Simulation summary

Within evGW0@PBEsol, Al3B3N3SbP2 [P31m] (+1.5% biaxial strain in the (0001) plane, other dimensions held) is found to have a calculated band gap of 1.3 eV.
Within evGW0@r²SCAN, MgAl₂SnO₆ [P3̄m1, No. 164] is found to have a calculated band gap of 3.0 eV.
In the lab, unstrained ScP (Fm-3m) shows a band gap of 1.1 eV. Within r2SCAN, ScP [P6̄m2, No. 187] (under uniaxial strain of +1.5% in the [112̄0] direction) is found to have a calculated band gap of 0.0 eV.
Cd₂Be₄Se₃Te₃ [P3m1, No. 156] (+0.8% equibiaxial strain in (0001)) was studied in HSE06, where its calculated band gap equals 1.4 eV.
Measurements on unstrained InSb (sphalerite, F-43m) find a band gap of 0.17 eV (300 K, direct). wurtzite InSb (shear strain of +2.25% between the [112̄0] and [0001] directions) was studied in HSE06, where its calculated band gap equals 0.3 eV.
Within r²SCAN+SOC, CsHgTlCl₆ [P312, No. 149] is found to have a calculated band gap of 2.6 eV.
Ti₃MoRu₃Co [P4mm, No. 99] (+3% equibiaxial strain in (100)) was studied in PBEsol, where its calculated band gap equals 0.0 eV.
As measured, N2 (Pa-3) has an optical gap of 8.5 eV (film, 6 K, VUV absorption). Within HSE06+D3(BJ), N [P1̄, No. 2] is found to have a calculated band gap of 8.9 eV.